At the HSE06@PBE level, a (11-20) slab of trigonal InGaAl2N4 (space group #156) (film thickness 4.9 Å) shows a computed smallest valence-to-conduction band gap at the same k-point of 2.039 eV.
At the PBE0@PBE level, cubic aluminum nitride (space group #216) shows a computed smallest valence-to-conduction band gap at the same k-point of 5.973 eV. Experiment gives AlN (F-43m) a smallest direct gap of 5.93 eV (film, spectroscopic ellipsometry).
At the PBE+D3(BJ)+U level, the (110) surface of ZnO (space group F-43m) (9.8 Å film) shows a computed smallest valence-to-conduction band gap at the same k-point of 1.602 eV. Measurements on bulk ZnO (zinc blende, F-43m) find a band gap of 3.27 eV.
At the HSE level, a (11-20) slab of rhombohedral CdHgSSe (space group #160) (film thickness 6.5 Å) shows a computed smallest valence-to-conduction band gap at the same k-point of 1.940 eV.
At the GGA-PBE level, a (100) slab of monoclinic SnGeSi (space group #12) (12.4 Å thick hydrogen-passivated film) shows a computed smallest valence-to-conduction band gap at the same k-point of 0.560 eV.
At the HSE06@PBE level, a (010) slab of orthorhombic gallium niobate (space group #65) (film thickness 6.7 Å) shows a computed smallest valence-to-conduction band gap at the same k-point of 4.842 eV.
According to HSEsol, a two-dimensional (2D) nanosheet of trigonal platinum(IV) sulfide (space group #164) (1 monolayer) has a computed smallest valence-to-conduction band gap at the same k-point of 2.798 eV.
At the LDA level, a two-dimensional (2D) nanosheet of hexagonal MoSeTe (space group #186) (4-layer stack) (remark: doubtful: the gap is so narrow that the bands may be crossed or inverted) shows a computed smallest valence-to-conduction band gap at the same k-point of 0.175 eV.